Computed values

Task: estimate the DFT (r2SCAN) result for hcp ruthenium (remark: without LO-TO splitting).
Answer: maximum zone-center phonon frequency (no LO-TO splitting) 260 1/cm

Q: What does SevenNet-l3i5 (machine-learned potential) give for Hf2NbTiO8 in Pmm2, no. 25 (remark: without LO-TO splitting)?
A: The maximum zone-center phonon frequency (no LO-TO splitting) is 707 1/cm.

Q: What does MACE-MPA-0 (machine-learned potential) give for rock-salt zirconium nitride (remark: without LO-TO splitting)?
A: The maximum zone-center phonon frequency (no LO-TO splitting) is 413 1/cm.

Q: What does DFT (r2SCAN) give for NaAuTe in P4/nmm, no. 129 (remark: without LO-TO splitting)?
A: The maximum zone-center phonon frequency (no LO-TO splitting) is 150 1/cm.

Task: estimate the DFT (PBEsol) result for WAg in Pm-3m (remark: without LO-TO splitting).
Answer: maximum zone-center phonon frequency (no LO-TO splitting) 159 1/cm

Q: What does DFT (r2SCAN) give for B2 ruthenium aluminide in Pm-3m, no. 221 (+2.4% biaxial strain in (001), no Poisson relaxation) (remark: without LO-TO splitting)?
A: The maximum zone-center phonon frequency (no LO-TO splitting) is 297 1/cm.

Task: estimate the PET-MAD-S 1.6 (machine-learned potential) result for Mg2BVO6 in R3, no. 146 (remark: without LO-TO splitting).
Answer: maximum zone-center phonon frequency (no LO-TO splitting) 1108 1/cm

Q: What does optB88-vdW give for LiCuO2 in C2/m, no. 12 (under 10 GPa) (remark: without LO-TO splitting)?
A: The maximum zone-center phonon frequency (no LO-TO splitting) is 629 1/cm.

Q: What does DFT (PBEsol) give for YAlSi2O7 in C2, no. 5 (remark: without LO-TO splitting)?
A: The maximum zone-center phonon frequency (no LO-TO splitting) is 971 1/cm.

Q: What does PET-OMat-S (machine-learned potential) give for AlAgCu2 in P2/m (remark: without LO-TO splitting)?
A: The maximum zone-center phonon frequency (no LO-TO splitting) is 289 1/cm.

Q: What does SevenNet-l3i5+D3(BJ) (machine-learned potential) give for Cd3HgSe2Te2 in P3m1 (remark: without LO-TO splitting)?
A: The maximum zone-center phonon frequency (no LO-TO splitting) is 182 1/cm.

Q: What does DFT (PBE) give for ZrSi5C6 in P31m (remark: without LO-TO splitting)?
A: The maximum zone-center phonon frequency (no LO-TO splitting) is 884 1/cm.

Q: What does DFT (PBEsol) give for GaAlCO in P3m1, no. 156 (ε_[0001] = +1.2%, uniaxial) (remark: without LO-TO splitting)?
A: The maximum zone-center phonon frequency (no LO-TO splitting) is 659 1/cm.

Task: estimate the PET-OMat-S (machine-learned potential) result for Re2Pt2SnSb in R3m, no. 160 (remark: without LO-TO splitting).
Answer: maximum zone-center phonon frequency (no LO-TO splitting) 206 1/cm

Task: estimate the optB88-vdW result for ZrTiS2Se2 in P3m1, no. 156 (remark: without LO-TO splitting).
Answer: maximum zone-center phonon frequency (no LO-TO splitting) 331 1/cm

Q: What does rigid-ion Morse (force field) give for BaFe2SnO6 in P4/mmm, no. 123 (remark: without LO-TO splitting)?
A: The maximum zone-center phonon frequency (no LO-TO splitting) is 847 1/cm.

Q: What does SevenNet-0 (machine-learned potential) give for TiTaAl2 in Pmmm, no. 47 (under 1.5 GPa) (remark: without LO-TO splitting)?
A: The maximum zone-center phonon frequency (no LO-TO splitting) is 305 1/cm.

Q: What does PET-OMat-S (machine-learned potential) give for Zr2PdNi in P4/mmm, no. 123 (remark: without LO-TO splitting)?
A: The maximum zone-center phonon frequency (no LO-TO splitting) is 185 1/cm.

Q: What does PET-MAD-S 1.6 (machine-learned potential) give for TlCdI3 in Cmcm (remark: without LO-TO splitting)?
A: The maximum zone-center phonon frequency (no LO-TO splitting) is 114 1/cm.

Task: estimate the DFT (PBE) result for LiAg2Al in P4/mmm, no. 123 (biaxial ε_∥ = +1%, (001) plane) (remark: without LO-TO splitting).
Answer: maximum zone-center phonon frequency (no LO-TO splitting) 351 1/cm

Q: What does DFT-LDA give for GaAlSb2 in P3m1, no. 156 (remark: without LO-TO splitting)?
A: The maximum zone-center phonon frequency (no LO-TO splitting) is 321 1/cm.

Q: What does PBE+SOC give for sulfur in P3_121, no. 152 (remark: without LO-TO splitting)?
A: The maximum zone-center phonon frequency (no LO-TO splitting) is 488 1/cm.
As measured, S (Fddd) has a highest zone-centre phonon of 477 cm⁻¹ (the highest of the modes with A_g symmetry, below 20 K, by vibrational spectroscopy).

Task: estimate the DFT (PBE) result for carbon in Fd-3m, no. 227 (biaxial ε_∥ = +1.5%, (111) plane) (remark: without LO-TO splitting).
Answer: maximum zone-center phonon frequency (no LO-TO splitting) 1285 1/cm
In experiments on unstrained C (diamond, Fd-3m), the highest zone-centre phonon is 1332 cm⁻¹ (single crystal, Raman).

Q: What does PET-MAD-S 1.6 (machine-learned potential) give for CdSnSeTe in P3m1, no. 156 (remark: without LO-TO splitting)?
A: The maximum zone-center phonon frequency (no LO-TO splitting) is 152 1/cm.